Calculated properties

In2GaAs3 (I-4m2, #119) | r2SCAN | volume: 26.5 Å³ per atom
ordered Sc0.5Ga0.5N (C2/m, #12) | PBEsol | volume: 10.4 Å³ per atom
ordered Hf0.5Zr0.5Se0.5S0.5Te (Pm, #6), 1:1 superlattice | LDA | volume: 24.8 Å³ per atom
paraelectric lithium niobate | SevenNet-0 (machine-learned potential) | volume: 11.2 Å³ per atom; vs expt.: volume = 10.29 Å³/atom (diffraction)